| formula | space group | case | expt. | functional | mean atomic volume [A^3/atom] |
|---|---|---|---|---|---|
| AlGeSb | #164 | - | - | vdW-DF2 | 31 |
| MnGeO2 | #36 | - | - | r2SCAN+rVV10 | 13 |
| ZrAu3S4 | P-43m | - | - | GGA-PBEsol | 25 |
| C4Cl3CoO4Pb | #146 | - | - | rVV10 | 20 |
| KScBi2O6 | #146 | ordered, space group R3, 100% unlike pairs | - | r²SCAN | 15 |
| LiGeP | #186 | - | - | r²SCAN | 19 |
| CuCdGaS3 | Cm | - | - | SevenNet-0 (machine-learned potential) | 21 |
| AgNaIn2Te4 | #25 | - | - | PET-OMAD-S (machine-learned potential) | 35 |
| CS2 | Pa-3 | at 1.5 GPa | - | rVV10 | 23 |
| Ti2NbWCo4Al4 | #8 | - | - | vdW-DF2 | 14 |
| Ag2ZnSnS3Te | #8 | ordered, space group Cm, 50% unlike pairs | - | PET-OMat-S (machine-learned potential) | 26 |
| Nb (niobium) | #66 | - | Nb (Im-3m): volume 18.56 Å³/atom (diffraction) | HSE | 18 |